DFT results

compound	symmetry	system	theory	remark	volume [A^3/atom]	experiment
Sc3N2	P-3m1	+0.5% biaxial strain in the (0001) plane	DFT-r2SCAN	-	14.3	-
LaScP2	R-3m	-	PET-OMAD-S (machine-learned potential)	-	22.3	-
BiCaLi	P63mc, hexagonal	-	DFT-PBEsol	-	31.4	-
Cu4KP3	R-3m, rhombohedral	-	optB86b-vdW	-	17.4	-
Nb2Cr	I4/mcm	-	DFT-r2SCAN	-	16.4	-
Li3Cs3P2	R-3m, rhombohedral	-	DFT-r2SCAN	-	32.2	-
GaNbO4	I-4	-	DFT-r2SCAN	-	24.9	GaNbO4 (C2): volume 12.59 Å³/atom (diffraction)
GaAlO2	Cc, monoclinic	-	r²SCAN+D3(BJ)-ATM	-	14.9	-
Al3Cu2Sc	P6/mmm, hexagonal	-	MS-B86bl	-	15.8	-
Ga2Ru	Fddd, orthorhombic	+1% equibiaxial strain in (100)	r²SCAN-L	-	14.4	-
B2 RhTi	-	-	MS2	-	14.8	RhTi (P4/mmm): volume 14.60 Å³/atom (diffraction)
Ga5N2As3	R3m	at 12 GPa	SOGGA	-	15.9	-
ZrSrN2	R-3m, rhombohedral	-	DFT-r2SCAN	-	14.6	-
In4Se3S	R3m, rhombohedral	at 1 GPa	HSE06+D3(BJ)	-	26.6	-
Ga4InMgSe8	F-43m, cubic	-	MS-PBEl	-	24.0	-
Ni6NbTa	Cmmm, orthorhombic	-	DFT (LDA)	-	11.5	-
L21 SnMnCo2	-	-	HSE12s	doubtful	16.1	volume 13.57 Å³/atom (diffraction)
Ni6GaAs	P4/mmm	-	N12	-	11.0	-
PdSrO3	C2/m, monoclinic	+2% equibiaxial strain in (010)	PET-OMAD-S (machine-learned potential)	-	13.7	-
Mg2Zn3Al	R-3m	-	DFT-PBEsol	-	16.6	-
AlY3N	Pm-3m, cubic	-0.8% equibiaxial strain in (111)	PET-OMAD-S (machine-learned potential)	-	20.9	-
Zr3Mg5	I4/mmm, tetragonal	-	PET-OMAD-S (machine-learned potential)	-	21.5	-
AgIrCo	I4mm, tetragonal	-	BEEF-vdW	-	14.8	-
Zn3MoTi2	P4/mmm, tetragonal	-	r²SCAN+SOC	-	14.8	-